1. Pd3FeMn2 (Cmmm), shear strain of +5.4% between the [100] and [001] directions: LDA (remark: doubtful) maximum first-shell bond length around iron 2.696 Å
2. HfSi3O8 (P-4m2): rSCAN average electron effective mass 0.67 m_0
3. Zr2CaBaO6 (P4/mmm), lattice fixed to that of BaSrZr2O6: GGA-PBE average electron effective mass 0.52 m_0
4. Ni2Hg3P10 (R3m): GGA-PBE largest atomic spin magnetic moment 0.000 μB
5. ordered Sn0.3Ge0.3Si0.4 (Imm2): SevenNet-0 (machine-learned potential) formation energy 0.08 eV atom⁻¹
6. rhombohedral perovskite AlBiO3: r²SCAN volume per atom 11.1 Å3/atom
7. Ge2Sb2SeTe4 (Cm): r²SCAN formation energy -0.06 eV atom⁻¹
8. AlScYN3 (Imm2), uniaxially strained by +2.4% along [001]: GGA-PBEsol direction-averaged hole mass m_h (harmonic mean) 0.389 m_0, strain energy 7.073 meV/atom, uniaxial stress σ (positive in tension) 8.224 GPa
9. 27R-silicon carbide (R3m), uniaxially strained by +1.2% along [1-100]: CHGNet 0.3.0 (machine-learned potential) strain energy 0.699 meV/atom, uniaxial stress σ (positive in tension) 1.751 GPa
10. Cs2GeCl6 (cesium hexachlorogermanate) (Fm-3m), -2.25% biaxial strain in (001), no Poisson relaxation: PET-MAD-S 1.6 (machine-learned potential) (remark: without LO-TO splitting) highest Γ-point phonon frequency 297 cm⁻¹
11. PtInSn (F-43m), +2.4% uniaxial strain along [001]: GGA-PBEsol volume per atom 22.0 Å3/atom
12. PbCsFBr2 (P4/mmm), uniaxially strained by -1.5% along [110]: MACE-MPA-0+D3(BJ) (machine-learned potential) strain energy 0.415 meV/atom, uniaxial stress σ (positive in tension) -0.247 GPa
13. α-tantalum hemicarbide, -1% (0001) biaxial strain: GGA-PBE DOS within ~0.2 eV of E_F 0.232 states/eV per atom, strain energy 4.950 meV/atom, half-trace of the in-plane stress tensor (compression negative) -5.701 GPa
14. Sn2CaBaO6 (Fm-3m): MACE-MPA-0 (machine-learned potential) volume per atom 14.1 Å3/atom
15. stishovite (silica) (P42/mnm): LAK volume per atom 7.9 Å3/atom; vs measured: volume = 7.76 Å³/atom (diffraction)
16. zinc-blende indium phosphide: GGA-PBEsol isotropic Poisson ratio (VRH) 0.291, estimated Vickers hardness (empirical correlation) 4.885 GPa, polycrystalline longitudinal sound velocity 4.801 km/s, transverse elastic wave velocity in the polycrystal 2.605 km/s, elastic Debye temperature θ_D 294.4 K; vs measured: Poisson's ratio = 0.369 (zincblende, 300 K, stress and strain within {111} plane; derived from measured elastic constants, ultrasonic wave velocity), microindentation hardness = 4.1 GPa, longitudinal speed of sound = 5.16 km/s, transverse speed of sound = 3.1 km/s, Debye temperature = 321 K